Simulation summary

YMg<sub>2</sub>Au in Cmcm / r2SCAN / shear modulus 23 GPa / Young's modulus 62 GPa
Tl5Te3 in I4/mcm / r2SCAN+rVV10 / theoretical band gap 0.00 eV [expt.: band gap 0 eV (body-centered tetragonal, a metal, no gap)]
AgGa<sub>5</sub>Se<sub>8</sub> in P1 / the study of doping limits (r2SCAN+rVV10, against HSE06's band edges) / p-type doping limit above the valence-band top 0.38 eV / n-type doping limit below the conduction-band bottom 0.42 eV / lower doping limit 0.38 eV
Ba<sub>4</sub>PtSe<sub>3</sub> in I4/mmm / r2SCAN+rVV10 / net moment 0.00 μB per atom
ZrSiSe (zirconium silicon selenide) in P4/nmm / r2SCAN / shear modulus 58 GPa / Young's modulus 141 GPa
RbSc<sub>13</sub>Hf<sub>6</sub>S<sub>32</sub> in P-1 / r2SCAN+rVV10 / net moment 0.00 μB per atom
cubic pyrochlore bismuth pyrotitanate / r2SCAN / theoretical band gap 3.06 eV [expt.: band gap 2.9 eV (powder)]
cubic perovskite barium metastannate / QSGW with the vertex / band gap by QSGW with the vertex 3.73 eV / least direct gap by QSGW with the vertex 4.13 eV [expt.: band gap 3.0 eV, smallest direct gap 3.57 eV (cubic perovskite, single crystal, 300 K, STEM-EELS)]
MgNi2O4 in Imma / r2SCAN+U / bulk modulus 152 GPa
ScPa<sub>3</sub>N<sub>4</sub> in P4/nmm / r2SCAN / shear modulus 105 GPa / Young's modulus 272 GPa
NpHfC2 in R-3m / r2SCAN / energy of formation -0.64 eV per atom
Rh3In3Bi4 in Im-3m / r2SCAN+rVV10 / energy of formation -0.18 eV per atom